## TaRhRuCu (F-43m)
PBEsol results
bulk modulus B: 254 GPa

## In2S3 (C2/m), +2% biaxial strain in the (001) plane
PBEsol results
ΔE vs. the undeformed cell: 5.741 meV atom⁻¹
average in-plane stress (tensile positive): 1.937 GPa

## Sb3GaAlN5 (R3m)
SCAN+rVV10 results
DOS within ~0.2 eV of EF: 0.264 states/eV per atom

## AlZn3 (R-3m)
rMS-RPBEl results
mean atomic volume: 14.9 Å³ per atom

## cubic double perovskite Sr2AlNbO6, +1.5% uniaxial strain along [111]
r2SCAN results
mean atomic volume: 11.9 Å³ per atom

## Pb3CdSnS5 (R3m), +1% uniaxial strain along [0001]
PET-OMat-S (machine-learned potential) results
remark: without LO-TO splitting
top zone-centre optical mode: 241 cm^-1

## MgTi4AlC2 (P-6m2)
r2SCAN results
mean atomic volume: 14.6 Å³ per atom

## Ca2N2F (C2/c), on the lattice of Ba2N2F
HSE06 results
theoretical VBM–CBM gap: 0.00 eV

## Hg2Br3I (Cm), at 0.5 GPa
DD-r2SCANH results
theoretical direct band gap: 3.745 eV

## CsRb2TaTe4 (I-42m)
evGW@r2SCAN results
theoretical direct band gap: 3.318 eV

## ZnGa3 (P-6m2), on the lattice of ZnAl3
HISS results
remark: without LO-TO splitting
top zone-centre optical mode: 190 cm^-1

## Na2HgGeSSe3 (Cm)
mBJ results
theoretical VBM–CBM gap: 1.62 eV

## Ruddlesden-Popper Ba2ZrO4 (I4/mmm), at 9 GPa
PET-MAD-S 1.6 (machine-learned potential) results
mean atomic volume: 15.8 Å³ per atom
experiment: Ba2ZrO4 (I4/mmm) at ambient pressure: volume = 17.16 Å³/atom (diffraction)

## NaAlS2 (I-42d)
PBEsol results
bulk modulus B: 36 GPa

## BaAgAuS2 (Cmme)
PET-OMAD-S (machine-learned potential) results
remark: without LO-TO splitting
top zone-centre optical mode: 337 cm^-1

## NbMo2Se2Te4 (P3m1), -4.5% biaxial strain in the (0001) plane, other dimensions held
rVV10 results
DOS within ~0.2 eV of EF: 0.466 states/eV per atom
ΔE vs. the undeformed cell: 52.36 meV atom⁻¹
average in-plane stress (tensile positive): -8.019 GPa

## Lu2MnCo2 (Immm)
LDA results
DOS within ~0.2 eV of EF: 1.005 states/eV per atom
spin polarisation of the electronic states near the Fermi level: 2.76 %
maximum spin magnetic moment on a single atom: 1.736 Bohr magnetons

## Ti2AgNiAl2 (P-6m2)
LDA results
DOS within ~0.2 eV of EF: 0.883 states/eV per atom

## Ga3Al3P4As2 (P3m1)
WC results
me*: 0.35 m_0

## Ti5Ni3 (P4/mmm)
PET-OMat-S (machine-learned potential) results
remark: without LO-TO splitting
top zone-centre optical mode: 291 cm^-1

## BaAg2TiF8 (P2/m)
r2SCAN results
lowest optical phonon frequency at Γ (imaginary shown as negative): 42.17 cm^-1
⟨ε∞⟩: 2.754
n∞ (orientational average): 1.660

## MgHg5Se4Te2 (P31m)
r2SCAN results
remark: without LO-TO splitting
top zone-centre optical mode: 254 cm^-1

## YScCS (P-3m1)
HSE06 results
remark: doubtful
theoretical VBM–CBM gap: 0.56 eV

## CuIn2AsTe2 (I-4m2)
BEEF-vdW results
bulk modulus B: 41 GPa

## Al8N5P3 (P3m1), on the lattice of Ga8N5P3
r2SCAN results
DOS within ~0.4 eV of EF: 0.028 states/eV per atom

## InAl3P3Sb (P3m1)
rVV10 results
enthalpy of formation: -0.37 eV/atom

## Ba2Ca2Zn2Bi3As (Cm)
HSE06 results
remark: doubtful: it includes the strain energy of another functional's geometry
mixing energy relative to BaCaZnBi2 and BaCaZnAs2 in the Cmc21 structure: 26.7 meV atom⁻¹

## AgAuInAlS2Se2 (C2)
PBEsol results
remark: doubtful
⟨ε∞⟩: 8.757
n∞ (orientational average): 2.959

## Ta2W2CN3 (P3m1)
PBEsol results
remark: without LO-TO splitting
top zone-centre optical mode: 714 cm^-1

## LaBr2 (R3m), +2.4% biaxial strain in the (0001) plane, other dimensions held
r2SCAN+D3(BJ) results
remark: without LO-TO splitting
top zone-centre optical mode: 173 cm^-1

## MoTi3N4 (Pmmm)
PBEsol results
bulk modulus B: 318 GPa

## Mg2ZnC3N6 (C2/m)
PBEsol results
mean atomic volume: 10.7 Å³ per atom